Simulation summary

r²SCAN gives the (001) surface of Y4GeSe3 (I4/mmm) a surface energy σ of 0.68 J m⁻².
G0W0@r²SCAN predicts that Zn5Se4S (R3m) has a theoretical E_g^G₀W₀ of 2.79 eV. As measured, ZnS0.2Se0.8 (P63mc) has a band gap of 2.84 eV (nanostructure, UV-vis absorption edge).
r²SCAN+rVV10 predicts that KAg3Te2 (P-1) (non-spin-polarized) has a volume of 27.1 Å³/atom. Experiment gives KAg3Te2 (C2/m) a volume of 27.66 Å³/atom (diffraction).
r²SCAN predicts that GdMgIn (P-62m) has a shear modulus of 42 GPa and a Young modulus of 100 GPa.